Experiment gives Si0.8Ge0.2 (alloy, amorphous) an optical gap of 1.62 eV (film, hydrogenated (a-Si1-xGex:H), glow discharge). hybrid DFT (HSE06) predicts that a tin-for-germanium substitution (Sn_Ge) in tetragonal GeSi₄ (I4₁/amd) (1 out of 10) has a calculated largest eigenvalue gap in the neighborhood of the Fermi level of 1.021 eV and a calculated energy of the lowest unoccupied state relative to the highest occupied state of 1.021 eV.

hybrid DFT (HSE06) predicts that the (110) surface of HfFeB4 (Cmmm) (11.1 Å film) has an E_vac − EF of 5.47 eV.

PET-OMAD-S (machine-learned potential) gives trigonal Ta-Cu-Al compound Ta₃Cu₂Al₃ (P3m1) (remark: without LO-TO splitting) a maximum zone-center phonon frequency (no LO-TO splitting) of 339 cm^-1.

DFT (PBEsol) gives the (001) facet of tetragonal tantalum niobium carbide TaNbC₂ (I4₁/amd) (thickness t = 6.7 Å) an E_vac − EF of 3.59 eV.

DFT (LDA) gives tetragonal In₃AgAs₂Se₂ (P-4m2) a calculated energy of the lowest unoccupied state relative to the highest occupied state of 0.000 eV.

DFT (PBEsol) gives Au substituting for Zn in Ba3Pd4Zn4 (I-42m) (1 in 12) a substitution energy of -0.20 eV.

optPBE-vdW gives a neutral copper vacancy defect (Vac_Cu) in hexagonal Nb-Pt-Cu compound NbPtCu (P-6m2) (cell size N_atoms = 36) a density of electronic states g(E) within roughly 0.4 eV on either side of the Fermi level of 0.639 states/eV per atom.

DFT (r2SCAN) gives a neutral C vacancy in CaC6 (P63/mmc) (42-atom cell) a density of electronic states g(E) within roughly 0.4 eV on either side of the Fermi level of 0.198 states/eV per atom.

DFT (PBEsol) predicts that a chlorine-for-selenium substitution (Cl_Se) (next to 3 Mg and 3 Sc) in trigonal magnesium scandium selenide MgScSe₂ (P-3m1) (1 out of 18) has a density of electronic states g(E) within roughly 0.4 eV on either side of the Fermi level of 0.403 states/eV per atom.

RPA@r2SCAN gives tetragonal Ta-W-Sn compound Ta₅WSn₂ (P-4m2) a mixing energy relative to W₃Sn and Ta₃Sn in the Pm-3n structure of -42.96 meV atom⁻¹.

hybrid DFT (HSE06) predicts that neutral interstitial gallium (Gaᵢ) in monoclinic Al₂GaP₂As (Cm) (cell size N_atoms = 36) has a calculated largest eigenvalue gap in the neighborhood of the Fermi level of 1.556 eV and a calculated energy of the lowest unoccupied state relative to the highest occupied state of 0.000 eV.

hybrid DFT (HSE06) predicts that a zinc-for-aluminum substitution (Zn_Al) in cubic Cu-Al compound Cu₇Al (Fm-3m) (1 out of 4) has a substitution energy of 0.54 eV.

hybrid DFT (HSE06) predicts that Pb substituting for Ir (site 2 of 2) in FeIr3 (P4/mmm) (1 in 24) has a density of electronic states g(E) within roughly 0.4 eV on either side of the Fermi level of 0.638 states/eV per atom, a spin polarisation near the Fermi level of -0.78 % and a largest atomic spin magnetic moment of 3.633 μ_B.

DFT (r2SCAN) gives the (11-20) surface of TlMnSbI6 (P312) (11.3 Å film) a largest atomic spin magnetic moment of 4.591 μ_B.

DFT (r2SCAN) gives the (001) surface of Co2Cu5 (C2/m) (7.6 Å film) a density of electronic states g(E) within roughly 0.2 eV on either side of the Fermi level of 0.549 states/eV per atom, a spin polarisation near the Fermi level of -44.87 % and a largest atomic spin magnetic moment of 2.062 μ_B.

r2SCAN+SOC gives the (110) surface of Ta2WAl (P4/mmm) (7.0 Å film) an E_vac − EF of 4.90 eV.

MS-PBEl gives a neutral tellurium antisite on the sulfur site (Te_S) (next to 3 Hf) in trigonal ZrHf₂S₄Te₂ (P-3m1) (cell size N_atoms = 36) a density of electronic states g(E) within roughly 0.4 eV on either side of the Fermi level of 0.234 states/eV per atom.

hybrid DFT (HSE06) predicts that a neutral titanium vacancy defect (Vac_Ti) (16-fold site) in rhombohedral Ti-Al compound Ti₇Al₆ (R-3m) (Ti-rich limit, 52-atom supercell) (remark: doubtful: it includes the strain energy of another functional's geometry) has a formation enthalpy of 2.92 eV.

DFT (LDA) gives the (010) surface of HfPtSi2 (Pmn21) (17.1 Å film) an E_vac − EF of 4.06 eV.

r2SCAN+D3(BJ) gives the (110) facet of monoclinic zirconium titanium molybdenum nitride Zr₃TiMo₂N₆ (C2/m) (thickness t = 8.9 Å) an E_vac − EF of 2.48 eV.

optB88-vdW gives a neutral palladium antisite on the platinum site (Pd_Pt) in monoclinic Ba-Pt-Pd compound Ba₈Pt₂Pd₃ (C2/m) (26-atom cell, chemical potentials of the pure elements) (remark: doubtful: it includes the strain energy of another functional's geometry) a formation enthalpy of 0.71 eV.

DFT (PBEsol) predicts that triclinic Al₇Ga₇O₁₂F₂ (P-1) (middle one of the dopant pairs) has a density of electronic states g(E) within roughly 0.4 eV on either side of the Fermi level of 0.097 states/eV per atom.

r2SCAN+D3(BJ) predicts that a cadmium-for-yttrium substitution (Cd_Y) (site 2 of 2) in tetragonal yttrium silicide YSi₃ (I4/mmm) (1 out of 8) (remark: doubtful) has a density of electronic states g(E) within roughly 0.4 eV on either side of the Fermi level of 0.343 states/eV per atom.

AM05 gives the (11-20) facet of trigonal strontium calcium copper arsenide SrCaCu₂As₂ (P-3m1) (thickness t = 8.3 Å) an electron affinity of 2.64 eV.

DFT (PBEsol) gives Zr3Au2Zn4 (C2/m) a lowest zone-center optical phonon frequency (negative if imaginary) of 74.92 cm^-1.

As measured, Ag (P63/mmc) has a volume of 17.81 Å³/atom (diffraction). DFT (r2SCAN) gives hcp Ag (P6₃/mmc) a volume per atom of 17.4 Å^3/atom.

DFT (r2SCAN) gives the (110) surface of Y5Bi4Se (I4/m) (13.7 Å film) a mean NN distance of 3.001 Å, a film thickness measured between the outermost atomic centers of 12.83 Å and a separation of the closest pair of atoms of 2.827 Å.

PBEsol+D3(BJ) gives GaAl4N5 (I-4) (remark: doubtful) a hole conductivity effective mass (directional harmonic mean) of 0.643 m_0.

BEEF-vdW predicts that monoclinic SnSiGe₂Se₈ (C2) has a heat of formation of -0.31 eV atom⁻¹.

DFT (r2SCAN) predicts that cubic W-Ir-Al compound W₆IrAl (Pm-3) has a density of electronic states g(E) within roughly 0.4 eV on either side of the Fermi level of 0.726 states/eV per atom.

HISS predicts that a neutral Se vacancy in a sheet of CaMgP2Se6 (30-atom cell) (remark: doubtful) has an ionization energy of 7.21 eV.

r2SCAN+D3(BJ) predicts that monoclinic ZrHfSeTe₃ (Cm) has a length of lattice vector a of 14.97 Å, a lattice parameter b of 3.931 Å and a cell length c of 6.793 Å.